* Al3PAsSb (No. 156): r2SCAN volume per atom 24.1 Å^3/atom
* Mg2Cd3S4Te (No. 160): PBEsol CBM effective mass 0.15 m_0
* GaAsO4 (C2221): PBEsol volume per atom 15.0 Å^3/atom; vs experimental value: GaAsO4 (P3121): volume 13.63 Å³/atom (293 K, diffraction)
* Cd4AsP7 (No. 3): PBEsol bulk modulus B 53 GPa
* Zn2SrCl4F2 (No. 12): SevenNet-0+D3(BJ) (machine-learned potential) highest zone-center phonon frequency of the computed cell 389.9 cm-1
* Sc2S2O6ClF (No. 6): PBEsol ε_s 8.6
* SrTa2S6 (P-31m): r2SCAN average electronic part of the relative permittivity 7.905, static refractive index n(0) averaged over directions 2.812
* In3Al2Sb2As3 (R3m), +2% uniaxial strain along [1-100]: PBEsol (remark: without LO-TO splitting) top zone-centre optical mode 351 cm-1